At the HSE06@PBE level, ordered Sn0.5Ge0.5Se (P2_1/m) shows a calculated smallest direct gap of 1.240 eV. At the r²SCAN level, a sheet of Bi4Sb2STe8 (C2/m) (2 layers) shows a calculated smallest direct gap of 0.732 eV. At the HSE06@PBE level, a free-standing 2D crystal of ordered InSe0.5S0.5 (P3m1) (3 layers) shows a calculated smallest direct gap of 1.575 eV. At the HSE06@PBE level, the ordered Ga0.8Al0.2N (100) surface (I-4) (10.6 Å film) shows a calculated smallest direct gap of 0.595 eV. Experiment gives Ga0.8Al0.2N (alloy, P63mc) a band gap of 3.81 eV (film, photoluminescence peak). According to GGA-PBE, the LaSeBr (010) surface (Pnma) (9.0 Å film) has a calculated smallest direct gap of 2.091 eV. According to HSE06@PBE, the MgCdZnO3 (010) surface (Cm) (8.3 Å film) has a calculated smallest direct gap of 2.982 eV. At the GGA-PBE level, the InGaMgO4 (11-20) surface (R3m) (8.4 Å film) shows a calculated smallest direct gap of 1.844 eV. At the HSE06@PBE level, the orthorhombic zinc(II) chloride (010) surface (11.7 Å film) shows a calculated smallest direct gap of 5.165 eV. At the r²SCAN level, the PbCdSSe (11-20) surface (R3m) (6.1 Å film) shows a calculated smallest direct gap of 2.349 eV. According to HSE06@PBE, a free-standing 2D crystal of Sb4SSe3Te2 (Cm) (2 layers) has a calculated smallest direct gap of 0.652 eV. According to HSE06@PBE, the (11-20) surface of CaBe2CS (P3m1) (5.1 Å film) has a calculated smallest direct gap of 2.183 eV. According to HSE, a free-standing 2D crystal of Ge3H (with Br for the outermost H) has a calculated smallest direct gap of 0.961 eV. At the r²SCAN+D3(BJ) level, a (100)-oriented film of LaZnSbO (about 8 Å thick (on the ordered crystal's own axes)) shows a calculated smallest direct gap of 0.767 eV. At the GGA-PBEsol level, the GaInO3 (0001) surface (R-3) (4.7 Å film) shows a calculated smallest direct gap of 1.428 eV. In the lab, bulk GaInO3 (β-Ga2O3 type, C2/m) shows a band gap of 3.3 eV (approximate). According to PW91, a free-standing 2D crystal of GeBi2Te4 (R3m) (1 layer) has a calculated smallest direct gap of 0.578 eV. In the lab, bulk GeBi2Te4 (R-3m) shows a band gap of 0.2 eV. According to GGA-PBEsol, Mg2CdZnO4 (P4mm) has a calculated smallest direct gap of 1.698 eV. According to HSE06@PBE, the wolframite-type zinc tungsten oxide (010) surface (11.6 Å film) has a calculated smallest direct gap of 4.898 eV. According to r²SCAN+D3(BJ), a sheet of β-GaSe (P63/mmc) (2 layers) has a calculated smallest direct gap of 2.120 eV. As measured, bulk GaSe (P63/mmc) has a smallest direct gap of 1.97 eV (powder, diffuse reflectance). At the HSE level, indium(II) telluride (P6_3/mmc) shows a calculated smallest direct gap of 0.903 eV. In experiments on InTe (P63/mmc), the band gap is 1.8 eV (film, 2 layers, scanning tunnelling spectroscopy). According to LDA, SnZnSe2 (R3m) has a calculated smallest direct gap of 0.630 eV. At the HSE06@PBE level, thallium indium sulfide-II shows a calculated smallest direct gap of 1.647 eV. Experimentally, TlInS2 (layered, C2/c) has a smallest direct gap of 2.58 eV (10 K, absorption and reflection spectroscopy). At the PBE0@PBE level, the GaAlWO6 (100) surface (P-42_1m) (6.9 Å film) shows a calculated smallest direct gap of 4.654 eV. According to GGA-PBE, lithium fluoride has a calculated smallest direct gap of 9.203 eV. As measured, it has a band gap of 13.6 eV (direct). At the PBE0@PBE level, the Mg2PBr (11-20) surface (R3m) (12.7 Å film) shows a calculated smallest direct gap of 2.414 eV.